Calculated properties

Calculations on Ni<sub>5</sub>PdSn<sub>2</sub> [Pmm2] (keeping the PdAg<sub>5</sub>Sn<sub>2</sub> lattice) with RPBE yield a net magnetic moment μ of 0.2 μB/atom.

With DFT-r2SCAN, we obtain for 14H-silicon carbide ((10-10) biaxial strain, ε = +1%) a lattice constant c of 35.59 Å, a crystallographic density D<sub>x</sub> of 3.170 g/cm³, a mean nearest-neighbour distance of 1.888 Å, a shortest C–neighbor distance in the first coordination shell of 1.887 Å, a longest center-to-vertex distance in the C coordination polyhedron of 1.910 Å and a lattice strain Δd/d<sub>0</sub> of the (10-10) planes of -0.295 %. Experimentally, unstrained SiC (6H, P63mc) has a density of 3.22 g/cm³ (ceramic, 298 K, hot-pressed SiC-N grade, minor sintering additives, about 0.6 wt% O). Experimentally, unstrained SiC (P3m1) has a = 3.08, c = 35.277 Å (diffraction).

Calculations on wurtzite InAs [P63mc] with DFT-PBE yield a bulk elastic modulus of 49 GPa. Experiment gives InAs (F-43m) a bulk modulus of 57.9 GPa (from measured elastic constants).

With DFT-PBE, we obtain for ordered Mg<sub>0.125</sub>Zn<sub>0.875</sub>O [Pm] (under uniaxial strain of -0.5% in the [001] direction) a directional harmonic mean hole mass ⟨1/m<sub>h</sub>*⟩⁻¹ of 0.562 m0, a strain energy per atom of 0.072 meV atom⁻¹ and a σ (uniaxial, tension positive) of -0.585 GPa.

With MACE-MPA-0 (machine-learned potential), we obtain for NiSi<sub>4</sub>Ti [Amm2] (P = 5 GPa) a V/N of 13 A^3/atom.

Calculations on ordered In<sub>0.5</sub>Al<sub>0.5</sub>Sb [P-4m2] ((001) biaxial strain, ε = -1.5%) with DFT (LDA) (remark: without LO-TO splitting) yield a top zone-centre optical mode of 320 cm⁻¹.

Calculations on CuGaNiPd [F-43m] with DFT-PBE yield a mean density of states in a window of roughly ±0.2 eV centred on E<sub>F</sub> of 0.545 states/eV per atom and an average band velocity magnitude at E<sub>F</sub> of 5.518 10⁵ m/s.

With DFT-PBEsol, we obtain for ordered LaNiGa<sub>1.5</sub>Al<sub>0.5</sub> [Amm2] ((010) biaxial strain, ε = +3%) a cell parameter a of 4.304 Å, a unit-cell edge length b of 4.155 Å, a lattice constant c of 18.06 Å, a crystallographic density D<sub>x</sub> of 6.492 g/cm³, a mean nearest-neighbour distance of 2.653 Å and a shortest La–neighbor distance in the first coordination shell of 3.221 Å.